First-principles data

formula	space group	case	theory	remark	result	expt.
As2Ga3InSb2	R3m	under biaxial strain of -3% in the (11-20) plane	PET-OMat-S (machine-learned potential)	-	volume 27 Å³/atom	-
AlAuSe2	P-4m2	-	MS2	-	calculated band gap 0.2 eV	-
C2F6S	P21/m	-	PET-MAD-S 1.6+D3(BJ) (machine-learned potential)	-	lowest optical phonon at the zone centre (negative if imaginary) 25.75 cm⁻¹	-
InSbSe3	R3c	-	EV93	-	mean electron effective mass 1.29 m_e	-
L12 TiCo3	Pm-3m	-2.4% biaxial strain in the (110) plane	LDA	-	calculated band gap 0.0 eV	-
AsSb3Se2Te4	R3m	-	r²SCAN+D3(BJ)	-	formation energy -0.1 eV/atom	-
B2FeNi3	Fmm2	-	PET-OMat-S (machine-learned potential)	not the ground state	volume 9 Å³/atom	-
O6ScSr2Ta	P4/mmm	-	r²SCAN+D3(BJ)-ATM	-	formation energy -3.5 eV/atom	-
W5Ag	Cmmm	-	LDA	-	calculated band gap 0.0 eV	-
N6NbTiZr4	P4mm	-	PBEsol	-	bulk modulus 278 GPa	-
Ag3AuSe2	R-3c	-	HSE06	-	calculated smallest direct gap 1.418 eV	Ag3AuSe2 (I4132): band gap 0.9 eV (powder, diffuse reflectance)
K3Lu3S4Se2	C2/m	-	optB88-vdW	-	hole mass (harmonic mean over directions) 0.471 m_e	-